Simulation summary

A substitutional silver impurity at the magnesium site (Ag_Mg) in cubic Mg2Ge (1 in 16) was studied in DFT (r2SCAN), where its lattice constant a equals 6.345 Å, its mean distance from the doped site to its 4 nearest neighbours equals 2.778 Å and its change in volume per atom equals -0.394 %. Within DFT (r2SCAN), a substitutional phosphorus impurity at the arsenic site (P_As) in BaIr2BAs (No. 107) (1 in 5) is found to have a lattice constant a of 3.984 Å, a lattice constant c of 12.13 Å, a mean distance from the doped site to its 4 nearest neighbours of 2.331 Å and a change in volume per atom of -0.758 %. A substitutional gallium impurity at the germanium site (Ga_Ge) in Ag2CdGeSe3Te (No. 8) (1 in 4) was studied in DFT (r2SCAN), where its lattice constant a equals 8.596 Å, its lattice constant b equals 8.306 Å, its lattice constant c equals 7.497 Å, its mean distance from the doped site to its 4 nearest neighbours equals 2.467 Å and its change in volume per atom equals -0.337 %. Within r2SCAN+D3(BJ), a substitutional carbon impurity at the germanium site (C_Ge) in GeS2 (No. 137) (1 in 8) is found to have a lattice constant a of 3.415 Å, a lattice constant c of 11.02 Å, a mean distance from the doped site to its 4 nearest neighbours of 1.887 Å and a change in volume per atom of -3.398 %. A substitutional cerium impurity at the lanthanum site (Ce_La) in SrLaRh5As2 (No. 123) (1 in 4) was studied in DFT (PBEsol), where its lattice constant a equals 4.174 Å, its lattice constant c equals 9.183 Å, its mean distance from the doped site to its 12 nearest neighbours equals 2.888 Å and its change in volume per atom equals -0.622 %. ordered In0.6Al0.4Sb (No. 8) was studied in DFT (r2SCAN), where its lattice constant a equals 7.840 Å, its lattice constant b equals 4.527 Å and its lattice constant c equals 18.67 Å. A substitutional lead impurity at the aluminum site (Pb_Al) in Y2Cu3Zn4Al (No. 115) (1 in 4) was studied in DFT (r2SCAN), where its lattice constant a equals 4.005 Å, its lattice constant c equals 10.76 Å, its mean distance from the doped site to its 8 nearest neighbours equals 2.790 Å and its change in volume per atom equals 1.666 %. A substitutional antimony impurity at the arsenic site (Sb_As) in InB2P2As (No. 156) (1 in 4) was studied in DFT (r2SCAN), where its lattice constant a equals 3.585 Å, its lattice constant c equals 9.144 Å, its mean distance from the doped site to its 4 nearest neighbours equals 2.263 Å and its change in volume per atom equals 2.580 %. Within DFT (r2SCAN), a substitutional copper impurity at the cobalt site (Cu_Co) in Ac2CoSnO6 (No. 12) (1 in 4) (remark: not the ground state) is found to have a lattice constant a of 10.04 Å, a lattice constant b of 5.694 Å, a lattice constant c of 5.780 Å, a mean distance from the doped site to its 6 nearest neighbours of 2.105 Å and a change in volume per atom of 0.155 %. Within DFT (r2SCAN), La2AlSi (P21/m) is found to have a lattice constant a of 6.238 Å, a lattice constant b of 4.134 Å, a lattice constant c of 9.046 Å, a density of 4.986 g/cm³, a mean distance to the nearest neighbour of 2.886 Å and a β of the conventional cell of 108.1 °. La4Ti3O12 (R-3) was studied in hybrid DFT (HSE06), where its lattice constant a equals 5.544 Å and its lattice constant c equals 26.16 Å. Experiment gives it a = 5.561, c = 26.24 Å (neutron powder diffraction refinement). Within DFT (r2SCAN), PdNi3N (No. 8) is found to have a lattice constant a of 8.488 Å, a lattice constant b of 5.484 Å and a lattice constant c of 6.297 Å. Substitutional K on the Ti site in tetragonal RhTi2 (No. 139) (substitution level 1/18) was studied in DFT (r2SCAN), where its lattice constant a equals 3.079 Å, its lattice constant c equals 9.894 Å, its mean distance from the doped site to its 14 nearest neighbours equals 3.005 Å and its change in volume per atom equals 2.848 %. In substituting for Mg (3-fold site) in Ba6Mg7 (R-3m) (1 in 14) was studied in DFT (r2SCAN), where its lattice constant a equals 6.805 Å, its lattice constant c equals 37.80 Å, its mean distance from the doped site to its 3 nearest neighbours equals 3.194 Å and its change in volume per atom equals -1.013 %. A (001)-oriented film of La3RhSe2 (about 9 Å thick (on the ordered crystal's own axes)) was studied in DFT (PBEsol), where its lattice constant a equals 4.263 Å, its mean distance to the nearest neighbour equals 2.842 Å and its height between the outermost atoms equals 6.154 Å. Nb substituting for Ti in AlB2-type TiB2 (P6/mmm) (12.5% Nb) was studied in DFT (r2SCAN), where its lattice constant a equals 3.035 Å, its lattice constant c equals 3.235 Å, its mean distance from the doped site to its 12 nearest neighbours equals 2.404 Å and its change in volume per atom equals 1.081 %.